Simulation summary

We ran DFT-HSE06 on RbLi6TaO6 [R-3m] and found that its calculated band gap is 6.14 eV.
We ran HSE06+D3 on AgCuZnSiTe<sub>4</sub> [I-4] and found that its calculated band gap is 1.77 eV.
We ran DFT-HSE06 on Cu8Sn3MoSe4S8 [Cm] and found that its calculated band gap is 0.66 eV.
When Cs3PO4 [Pnma] is calculated with DFT-HSE06, the calculated band gap is 5.19 eV.
We ran DFT-HSE06 on Pm<sub>15</sub>LuSe<sub>8</sub>O<sub>48</sub> [P1] (remark: 4f levels left out) and found that its calculated band gap is 4.81 eV.
We ran r2SCAN+rVV10 on AgBiS2 [Pnma] and found that its calculated band gap is 1.26 eV. As measured, AgBiS2 (alloy, Fm-3m) has a band gap of 0.98 eV (295 K, UV-Vis-NIR absorption).
We ran DFT-HSE06 on TlNbO4 [P2/c] and found that its calculated band gap is 3.56 eV.
We ran DFT-r2SCAN on Pt2Bi3As [P21] (no spin) and found that its calculated band gap is 0.00 eV.
We ran DD-r2SCANH with spin-orbit coupling on CsCuZrSe3 [Cmcm] and found that its calculated band gap is 1.13 eV.
We ran an optimally tuned hybrid with spin-orbit coupling on SrP [P-62m] and found that its calculated band gap is 1.45 eV.
We ran DD-r2SCANH with spin-orbit coupling on gamma-Sr<sub>2</sub>GeSe<sub>4</sub> and found that its calculated band gap is 3.17 eV. In experiments on it, the band gap is 2.0 eV (optical).
We ran DD-r2SCANH with spin-orbit coupling on hexagonal InGaO<sub>3</sub> and found that its calculated band gap is 4.42 eV. When InGaO3 (β-Ga2O3 type, C2/m) is measured, the band gap is 3.3 eV (approximate).
When chalcopyrite copper aluminum diselenide [I-42d] is calculated with HSE06+D3, the calculated band gap is 2.48 eV. Experiment gives it a band gap of 2.6 eV.
We ran DFT-HSE06 on Mn<sub>2</sub>TiS<sub>6</sub> [P-3m1] and found that its calculated band gap is 0.46 eV.
When Ca<sub>6</sub>N<sub>2</sub>Te<sub>3</sub> [R-3c] is calculated with DFT-HSE06, the calculated band gap is 2.85 eV.
When Ba<sub>5</sub>Al<sub>5</sub>Sn [P-6m2] is calculated with DFT-r2SCAN, the calculated band gap is 0.00 eV.
When Ca7Pd8GeTe8O48 [P3] is calculated with r2SCANh, the calculated band gap is 2.30 eV.
When Sr2DyTaO6 [P21/c] is calculated with DFT-HSE06 (remark: 4f levels left out), the calculated band gap is 5.50 eV.
We ran DFT-HSE06 on In<sub>15</sub>RhGe<sub>16</sub>Te<sub>48</sub> [P312] and found that its calculated band gap is 1.05 eV.
We ran DFT-HSE06 on K3Zn2O4 [C2/c] and found that its calculated band gap is 0.00 eV.
We ran DFT-PBEsol on TiTa<sub>3</sub>Nb<sub>2</sub> [Cmmm] and found that its calculated band gap is 0.00 eV.
When Hg3CdTe4 [P-43m] is calculated with DFT-HSE06, the calculated band gap is 0.27 eV.
When Bi<sub>2</sub>Sn<sub>3</sub>Te<sub>6</sub> [R-3m] is calculated with DFT-HSE06, the calculated band gap is 0.57 eV.
When AgHg<sub>2</sub>GaS<sub>4</sub> [Pmn2<sub>1</sub>] is calculated with DFT-HSE06, the calculated band gap is 1.30 eV.